According to MACE-MPA-0 (machine-learned potential), NaSrHfNbO₆ [P4/nmm, No. 129] has a V/N of 14 Å^3/atom.
According to DFT (PBEsol), UPt₂Si₂ [I4/mmm, No. 139] has a V/N of 16 Å^3/atom. In experiments on UPt2Si2 (P4/nmm), the volume is 17.07 Å³/atom (diffraction).
At the DFT (LDA) level, MgRh₂CoC [P4/mmm, No. 123] (remark: doubtful) shows a V/N of 12 Å^3/atom.
At the DFT (PBEsol) level, AlAsS₂ [P2/c, No. 13] (P = 6 GPa) shows a V/N of 18 Å^3/atom.
According to hybrid DFT (HSE06), orthorhombic Ni₂Si (-1% [010] uniaxial strain) has a V/N of 11 Å^3/atom. In experiments on unstrained Ni2Si (Pnma), the volume is 10.92 Å³/atom (diffraction).
According to MACE-MPA-0 (machine-learned potential), NbCuAl [Imma, No. 74] has a V/N of 15 Å^3/atom.
At the rMS-RPBEl level, LiPd₂In [Fm-3m, No. 225] shows a V/N of 16 Å^3/atom.
According to DFT (PBEsol), InAlSbAs [R3m, No. 160] has a V/N of 29 Å^3/atom.
According to PET-OMat-S+D3(BJ) (machine-learned potential), CaMgTi4O10 [Amm2] (+1% uniaxial strain along [001]) has a V/N of 14 Å^3/atom.
At the hybrid DFT (HSE06) level, Hf₇AlN₂ [Fm-3m, No. 225] shows a V/N of 18 Å^3/atom.
At the SevenNet-0 (machine-learned potential) level, NaBeAs [P4/nmm] shows a V/N of 18 Å^3/atom. Experimentally, NaBeAs (P63/mmc) has a volume of 18.85 Å³/atom (diffraction).
At the MACE-MPA-0 (machine-learned potential) level, delafossite AgAlO₂ [R-3m, No. 166] shows a V/N of 12 Å^3/atom. Measurements on AgAlO2 (P63/mmc) find a volume of 11.09 Å³/atom (diffraction).